| compound | space group | case | theory | calculated bandgap [eV] | experimental value |
|---|---|---|---|---|---|
| Hg4ZnS5 | R3m | -2.4% biaxial strain in the (10-10) plane | PBE0+D3(BJ)-ATM | 1.24 | - |
| rock-salt CsF | Fm-3m | +1% biaxial strain in the (001) plane | GW (G0W0@PBE) | 8.24 | unstrained CsF (rocksalt, Fm-3m): band gap = 9.9 eV |
| ordered BaZr<sub>0.5</sub>Hf<sub>0.5</sub>O<sub>3</sub> | P4/mmm, No. 123 | - | AM05 | 3.30 | - |
| rutile GeO<sub>2</sub> | - | under biaxial strain of +2.4% in the (001) plane, other dimensions fixed | RPBE | 0.88 | unstrained GeO2 (rutile, P42/mnm): band gap = 4.68 eV (10 K, optical absorption) |
| CsCl-type CsBr | Pm-3m | - | B3LYP | 6.18 | band gap = 7.5 eV (mean value) |
| ordered Sc<sub>0.5</sub>In<sub>0.5</sub>N | P3m1, No. 156 | at 5 GPa | HSEsol | 2.59 | - |
| PdNiGe<sub>2</sub> | Pmn2<sub>1</sub>, No. 31 | [001] axis strained uniaxially by +2% | DFT-PBE | 0.00 | - |
| ordered Ga<sub>1.5</sub>Al<sub>0.5</sub>O<sub>3</sub> | Cm, No. 8 | - | rVV10 | 2.66 | Ga1.5Al0.5O3 (alloy, monoclinic beta, C2/m): band gap = 5.15 eV (film, XPS energy loss onset) |
| normal spinel Mg<sub>2</sub>SnO<sub>4</sub> | - | - | revTPSS | 1.97 | - |
| GeSi5N8 | Pm | +2% uniaxial strain along [010] | GFN1-xTB (tight binding) | 3.88 | - |
| BiTaO<sub>4</sub> | Cmmm, No. 65 | - | GW (G0W0@PBE) | 2.56 | BiTaO4 (phase not stated): band gap = 2.7 eV |
| Mg2SiO4 | P-3m1 | started as C2/m | HSE06@PBE | 6.33 | Mg2SiO4 (Pnma): optical gap = 8.4 eV (optical absorption and reflectivity) |